Computed values

With DFT (LDA), we obtain for Co2 Ta1 (No. 227) (in the unit cell of HfCo2) a largest spin moment on one atom of 0.330 μB.

Calculations on Al1 O3 Sc1 (No. 12) with DFT-HSE06 yield a computed band gap of 6.17 eV.

Calculations on Dy2 Eu3 Rh3 (No. 193) with PBE+U yield a formation energy of -0.45 eV per atom.

With DFT-r2SCAN, we obtain for W2Mo2Ru3Rh (Pm) a density of states within about 0.2 eV of the Fermi level of 0.752 states/eV per atom.

With HSE06@PBE, we obtain for trigonal Cs3Bi2Br9 (uniaxial [1-100] strain of +4.5%, laterally clamped) a computed smallest direct gap of 3.175 eV. In the lab, Cs3Bi2Br9 (P-3m1) shows an optical gap of 2.84 eV (at the exciton peak, at room temperature, by spectroscopic ellipsometry, on a single crystal).

With PET-OMAD-S (machine-learned potential), we obtain for As1 O8 Ta1 Y2 (No. 8) (under biaxial strain of -2% in the (100) plane) a volume of 11.9 Å³ per atom.

Calculations on N4 Pb1 Si2 (No. 9) with SCAN yield a hole mass (harmonic mean over directions) of 1.163 m_e.

With DFT-PBE, we obtain for Ga1 In2 P1 Sb2 (No. 156) a shear modulus (Hill average) of 24.24 GPa, a Young's modulus (Hill average) of 61.57 GPa, an elastic constant C11 of 79.39 GPa, an elastic constant C12 of 29.44 GPa, an elastic constant C13 of 23.45 GPa and an elastic constant C33 of 90.38 GPa.

Calculations on Ag1 Al1 Te2 (No. 122) (under biaxial strain of +2.25% in the (001) plane) with DFT (LDA) yield a mean electron effective mass of 0.08 electron masses.

Calculations on anatase TiO2 (No. 141) (under uniaxial strain of +2% in the [001] direction) with GFN1-xTB (tight binding) yield a volume of 10.3 Å³ per atom. As measured, unstrained TiO2 (I41/amd) has a volume of 11.17 Å³/atom (diffraction).

Calculations on S1 Te1 W1 (No. 187) (under uniaxial strain of +3.6% in the [11-20] direction) with PBE+D3(BJ) yield a volume of 20.9 Å³ per atom.

Calculations on Ba4 O12 V1 Zr3 (No. 123) with PBE+U yield a lattice constant a of 4.198 Å and a lattice constant c of 16.55 Å.

Calculations on Ca2 Mo1 O8 W1 (No. 5) (under biaxial strain of -1% in the (010) plane) with DFT-PBE yield a volume of 14.2 Å³ per atom.

With r2SCAN+D3(BJ), we obtain for As3 Cs1 Hg1 O6 (No. 146) (remark: doubtful: it includes the strain energy of another functional's geometry) a formation energy of -1.20 eV per atom.

With MACE-MPA-0 (machine-learned potential), we obtain for Hf1 O4 Zr1 (No. 115) (biaxially strained by -1.5% in the (001) plane, cell otherwise fixed) an energy relative to the unstrained cell of 9.475 meV/atom and a mean in-plane stress, positive in tension of -9.060 GPa.

With PBE+D3(BJ), we obtain for S1 Zn1 (No. 194) (remark: doubtful: it includes the strain energy of another functional's geometry) a formation energy of -0.61 eV per atom. Measurements on S1 Zn1 (phase not stated) find a formation enthalpy of -202.9 kJ/mol (298 K).

Calculations on C1 Si1 W2 (No. 166) with DFT-PBE yield a density of states within about 0.2 eV of the Fermi level of 0.665 states/eV per atom and a mean Fermi velocity of 4.915 10⁵ m/s.

Calculations on Ru2 Ta1 Ti1 (No. 123) with PET-MAD-S 1.6 (machine-learned potential) yield a volume of 15.3 Å³ per atom.

With DFT-PBE, we obtain for an ultrathin sheet of Se1 Te1 V1 (under an in-plane biaxial strain of +0.5%) a mean distance to the nearest neighbour of 2.578 Å, a height between the outermost atoms of 3.519 Å, a shortest distance from V to its first shell of neighbours of 2.507 Å and a longest distance from V to its first shell of neighbours of 2.723 Å.

Calculations on Ag1 Al6 Cu5 (No. 47) with r2SCAN+SOC (remark: doubtful: it includes the strain energy of another functional's geometry) yield a formation energy of -0.13 eV per atom.

Calculations on SnCl4 (P2/c) with PBE+D3(BJ) (remark: without LO-TO splitting) yield a highest zone-center phonon frequency of 351 cm⁻¹.

Calculations on Hf2 N5 Ti3 (No. 166) (under uniaxial strain of -1.5% in the [0001] direction) with MACE-MPA-0 (machine-learned potential) yield an energy relative to the unstrained cell of 2.523 meV/atom and a uniaxial stress, positive in tension of -5.167 GPa.

With PBE+SOC, we obtain for PtS2 (P-3m1) a computed band gap of 0.00 eV. When PtS2 (P-3m1) is measured, the band gap is 0.95 eV (layer-type structure).

Calculations on Al1 Ga2 In1 Sb4 (No. 8) (under uniaxial strain of +1.5% in the [100] direction) with MACE-MPA-0 (machine-learned potential) yield an energy relative to the unstrained cell of 1.644 meV/atom and a uniaxial stress, positive in tension of 1.117 GPa.

With BLYP, we obtain for Au2CuIn3Sn6 (P3m1) a density of states within about 0.4 eV of the Fermi level of 0.443 states/eV per atom.

With PET-OMAD-S (machine-learned potential), we obtain for As6 Ta5 (No. 193) a formation energy of -0.25 eV per atom.

Calculations on Mg2 S3 Se1 Zn2 (No. 6) with DFT (LDA) yield a computed band gap of 1.96 eV.

With PBE0, we obtain for Ge1 O4 Sn1 (No. 109) (under biaxial strain of -1.5% in the (001) plane) a computed smallest direct gap of 3.727 eV.

With PET-OMat-S (machine-learned potential), we obtain for an ultrathin sheet of Se4 Ta1 Zr1 (under an in-plane biaxial strain of +3.2%) an energy relative to the unstrained cell of 19.52 meV/atom and a mean in-plane stress, positive in tension of 2.366 N/m.

Calculations on rock-salt SrS (No. 225) with rSCAN yield a computed smallest direct gap of 3.393 eV. As measured, it has a smallest direct gap of 4.83 eV (NaCl type, single crystal, 2 K, direct gap at X point).

Calculations on O2 Sn1 (No. 141) (in the unit cell of TiO2) with SevenNet-0+D3(BJ) (machine-learned potential) (remark: without LO-TO splitting) yield a highest zone-center phonon frequency of 970 cm⁻¹. Experimentally, unstrained O2 Sn1 (rutile, P42/mnm) has a highest zone-centre phonon of 776 cm⁻¹ (B2g Raman).

Calculations on Cr2O3 (R-3c) with vdW-DF-cx yield a net magnetic moment of 0.00 μB per atom.